At the r²SCAN+rVV10 level, TiP₂H₈Br₆ (space group P-3m1, no. 164) shows an enthalpy of formation of -0.55 eV atom⁻¹. At the r²SCAN+rVV10 level, Cd₃In₄Cl₁₀ (space group I4/mmm, no. 139) shows an enthalpy of formation of -1.18 eV atom⁻¹. At the r2SCAN level, Y₅Sn₃ (space group I4/mcm, no. 140) shows an enthalpy of formation of -0.82 eV atom⁻¹. In the lab, Y5Sn3 (P63/mcm) shows a formation enthalpy of -582.4 kJ/mol, or -0.7545 eV/atom (calorimetry). At the r2SCAN level, RhPtCu (space group P3m1, no. 156) shows an enthalpy of formation of -0.05 eV atom⁻¹. According to r2SCAN, LiPd₆Be₅ (space group Immm, no. 71) has an enthalpy of formation of -0.58 eV atom⁻¹. At the r2SCAN level, SrSc₂Pd₃ (space group P4/mmm, no. 123) shows an enthalpy of formation of -0.79 eV atom⁻¹. According to r2SCAN, CsPt(SO₄)₂ (space group P-1, no. 2) has an enthalpy of formation of -1.35 eV atom⁻¹. At the r2SCAN level, Ta₂Nb₂In (space group C2/m, no. 12) shows an enthalpy of formation of -0.01 eV atom⁻¹. At the r2SCAN level, LaMg₂AuIn (space group I4mm, no. 107) shows an enthalpy of formation of -0.56 eV atom⁻¹. According to r²SCAN+rVV10, Ca₃SnSe₄ (space group Cmmm, no. 65) has an enthalpy of formation of -1.83 eV atom⁻¹. According to r2SCAN, YCoBC (space group P4/nmm, no. 129) has an enthalpy of formation of -0.44 eV atom⁻¹. According to r2SCAN, Nd2Co2Al (space group Immm) has an enthalpy of formation of -0.15 eV atom⁻¹. At the r2SCAN level, CrAu₅ (space group Amm2, no. 38) shows an enthalpy of formation of -0.03 eV atom⁻¹. At the r2SCAN level, CaZn₂TcN₄ (space group Pmn2₁, no. 31) shows an enthalpy of formation of -0.43 eV atom⁻¹. According to r²SCAN+rVV10, AuSnSbTe₃ (space group P2₁/m, no. 11) has an enthalpy of formation of -0.09 eV atom⁻¹. According to r2SCAN, ScNi₄Ge₂ (space group P4₂/mnm, no. 136) has an enthalpy of formation of -0.49 eV atom⁻¹. At the r2SCAN level, CrPd₄ (space group I4/m, no. 87) shows an enthalpy of formation of -0.12 eV atom⁻¹. According to r2SCAN, Sm₂Re₃Si₅ (space group P4/mnc, no. 128) has an enthalpy of formation of -0.62 eV atom⁻¹. At the r2SCAN level, Pb3IrO7 (space group Cmcm) shows an enthalpy of formation of -1.04 eV atom⁻¹. According to r²SCAN+U, Sr₃Co₂O₅Cl₂ (space group Imm2, no. 44) has an enthalpy of formation of -2.29 eV atom⁻¹. According to r2SCAN, ScMgRhZn (space group F-43m) has an enthalpy of formation of -0.53 eV atom⁻¹. At the r²SCAN+U level, Tl₂SrUBr₈ (space group P-1, no. 2) shows an enthalpy of formation of -1.59 eV atom⁻¹. According to r²SCAN+U, NaMnCrF₆ (space group P321, no. 150) has an enthalpy of formation of -3.05 eV atom⁻¹. According to r2SCAN, LiNp₂F₈ (space group C2/m, no. 12) has an enthalpy of formation of -3.89 eV atom⁻¹. According to r2SCAN, SrLa3Ru (space group Cmmm) has an enthalpy of formation of -0.16 eV atom⁻¹. At the r2SCAN level, NaRuF₅ (space group C2/c, no. 15) shows an enthalpy of formation of -2.32 eV atom⁻¹. According to r²SCAN+U+rVV10, TlTi₂Cl₆ (space group C2/m, no. 12) has an enthalpy of formation of -1.72 eV atom⁻¹. According to r2SCAN, Sr2HoReO6 (space group Fm-3m) has an enthalpy of formation of -2.89 eV atom⁻¹. At the r2SCAN level, MgRh₂In (space group P4/mmm, no. 123) shows an enthalpy of formation of -0.59 eV atom⁻¹. At the r2SCAN level, veszelyite (Cu₂Zn(PO₄)(OH)₃·2H₂O) shows an enthalpy of formation of -1.31 eV atom⁻¹. According to r2SCAN, ScRhAgIn (space group F-43m, no. 216) has an enthalpy of formation of -0.55 eV atom⁻¹. At the r2SCAN level, TaNb₂Ru₅B₂ (space group P4/mbm, no. 127) shows an enthalpy of formation of -0.55 eV atom⁻¹.